Simulation summary

Compound & Symmetry & Case & Functional & Calculated band gap [eV] & observed \\
\hline
YIr₂Si₂(100) & I4/mmm & 10.0 Å thick & LDA & 0.00 & bulk YIr2Si2 (P4/nmm): band gap = 0 eV (a metal, no gap) \\
GeSb₂SeTe₃ & R3m & freestanding sheet, 1-layer-thick film & HSE06 & 0.37 & - \\
tantalum pentoxide(010) & Pmmn & 19.5 Å thick & HSE06@PBE & 2.90 & bulk Ta2O5 (phase not stated): band gap = 3.9 eV \\
wurtzite CdSe & P63mc & (11-20) surface, 6.4 Å film & GLLB-SC & 3.25 & bulk CdSe (P63mc): band gap = 1.7 eV (bulk) \\
orthorhombic germanium monosulfide & - & freestanding sheet, 4-layer stack & rVV10 & 1.47 & GeS (Pnma): band gap = 1.6 eV (nanostructure, 60 layers, absorption edge) \\
β-tin(110) & I4₁/amd & 10.3 Å thick & LDA & 0.00 & bulk Sn (I41/amd): band gap = 0 eV (a metal, no gap) \\
ScInN₂ & P4/mmm & - & LDA & 0.64 & - \\
baddeleyite-type hafnium oxide(010) & - & 5.2 Å thick & HSE06@PBE & 3.43 & bulk HfO2 (monoclinic, P21/c): band gap = 5.8 eV \\
HfSSe & P2₁/m & freestanding sheet, 2-layer stack & rSCAN & 1.13 & - \\
SnGeSeTe(110) & P4mm & 11.8 Å thick & TPSS & 0.65 & - \\
tetradymite-type Bi₂Se₂Te & - & freestanding sheet, 1-layer-thick film & HSE06@PBE & 1.67 & bulk Bi2Se2Te (alloy, R-3m): band gap = 0.25 eV (ARPES at 10-80 K) \\
WMoS₃Se & Cm & freestanding sheet, 3-layer stack & vdW-DF-cx & 0.60 & - \\